Crystal	Space group	System	Theory	Bulk modulus [GPa]	measured
Ga2V12SiGe	Fm-3	-	PET-OMat-S (machine-learned potential)	155	-
Mo5Fe	C2/m	-	MACE-MPA-0 (machine-learned potential)	260	-
Ga2Ir3Ta	P4/mmm	external pressure of 5 GPa	SevenNet-l3i5 (machine-learned potential)	235	-
pyrite-type ruthenium dioxide	-	-	r²SCAN	311	bulk modulus 399 GPa (cubic Pa-3)
chromium gallium carbide MAX phase	-	-	GGA-PBEsol	203	bulk modulus 188 GPa (MAX phase)
Ir2ZrSi2	I4/mmm	-	SevenNet-l3i5 (machine-learned potential)	222	-
MgLaYAl	P-43m	-	MACE-MPA-0 (machine-learned potential)	47	-
Cu3V	Fm-3m	-	HSE	158	-
GeSi5	R32	-	GGA-PBEsol	90	-
BiCdKBr6	P312	-	GGA-PBEsol	13	-
zirconium disulfide (ZrS2)	R-3m	-	LDA	42	ZrS2 (P-3m1): bulk modulus 32.7 GPa (powder, synchrotron XRD without pressure medium)
Sc3Te4	C2/m	-	PET-OMat-S (machine-learned potential)	42	-